First-principles data

formula & symmetry & case & functional & calculated band gap [eV] & measured \\
\hline
trigonal AuNiPdSn & P3m1 & +2.4% biaxial strain in the (11-20) plane, other dimensions held & PBEsol & 0.00 & - \\
beta-magnesium diphosphate & - & -1.6% biaxial strain in the (001) plane & PBE0@PBE & 8.45 & - \\
MgZr2O5 & Cmcm & +1.5% biaxial strain in the (001) plane & HSE06@PBE & 6.30 & - \\
HfSnS3Se & Cm & - & PBE & 0.00 & - \\
monoclinic SrNb$_{2}$C$_{2}$ & P2/m & -2% biaxial strain in the (010) plane & LDA & 0.00 & - \\
monoclinic In$_{2}$GaN$_{3}$ & Pm & - & PBEsol & 0.00 & - \\
hexagonal TaWS$_{4}$ & P$\bar{6}$m2 & +0.5% biaxial strain in the (0001) plane & r2SCAN & 0.00 & - \\
rhombohedral gallia & R$\bar{3}$ & - & PBEsol & 2.69 & Ga2O3 (β, C2/m): band gap 4.85 eV \\
TiSn2SiO8 & P3m1 & at 4 GPa & HSEsol & 5.15 & - \\
Co3Ni2Si10 & C2/m & -1% uniaxial strain along [001] & PBEsol & 0.00 & - \\
WMoSi4 & C2/m & +1.5% uniaxial strain along [001] & PBEsol & 0.00 & - \\
cubic potassium hydride & Fm$\bar{3}$m & - & GW (G0W0 from PBE) & 5.95 & - \\
monoclinic Na$_{2}$CaSnO$_{4}$ & C2/m & - & HSE06@PBE & 3.78 & - \\
In$_{2}$GaBi$_{3}$S$_{9}$ & - & isolated sheet & HSEsol & 2.13 & - \\
monoclinic In$_{4}$Al$_{2}$P$_{3}$Sb$_{3}$ & Cm & - & HSE06+D4 & 0.81 & - \\
MnSnNSb & P3m1 & - & RPBE & 0.00 & - \\
tetragonal strontium tin oxide & P4/mbm & - & vdW-DF-cx & 1.33 & SrSnO3 (orthorhombic perovskite, Pnma): band gap 4.27 eV (indirect) \\
orthorhombic Cs$_{3}$Cl$_{2}$Br & Immm & -3.6% uniaxial strain along [100] & r2SCAN & 5.07 & - \\
rhombohedral CaPbC$_{2}$O$_{6}$ & R$\bar{3}$ & - & PBE0@PBE & 6.48 & - \\
rhombohedral InGaNSb & R3m & +0.8% biaxial strain in the (10-10) plane & PBEsol & 0.00 & - \\
hexagonal CrWN$_{2}$ & P$\bar{6}$m2 & -1.5% biaxial strain in the (0001) plane, other dimensions held & PBE & 0.00 & - \\
tetragonal Ga$_{2}$AlP$_{3}$ & I$\bar{4}$m2 & +1% uniaxial strain along [100] & GLLB-SC & 2.58 & - \\
orthorhombic AlB$_{3}$N$_{4}$ & Imm2 & at 4.5 GPa & PBE+D4 & 2.99 & - \\
monoclinic Cr$_{6}$C$_{5}$ & C2/m & - & PBEsol & 0.00 & - \\
monoclinic In$_{3}$Al$_{5}$Sb$_{8}$ & Cm & - & B3LYP+D3(BJ) & 1.75 & - \\
tetragonal In$_{2}$GaAlSb$_{4}$ & P$\bar{4}$2m & - & PBE & 0.00 & - \\
HfNbRu2Mo4 & P4/mmm & - & rSCAN & 0.00 & - \\
K4ZnBiAs & R3m & +1% biaxial strain in the (10-10) plane, other dimensions held & r2SCAN & 0.85 & - \\
alpha-trisilicon tetranitride & P31c & at 3 GPa & PBE & 4.65 & Si3N4 (P31c) at ambient pressure: optical gap 5.6 eV (powder, diffuse reflectance edge) \\
orthorhombic In$_{2}$AlAs$_{2}$Sb & Imm2 & - & r2SCAN & 0.45 & - \\
monoclinic In$_{4}$BrClI$_{2}$ & Cm & at 0.5 GPa & LDA & 0.74 & - \\
GeSb$_{2}$STe$_{3}$ & - & isolated sheet, -1.5% uniaxial strain in its plane, at right angles to a shortest lattice vector & GLLB-SC & 0.80 & - \\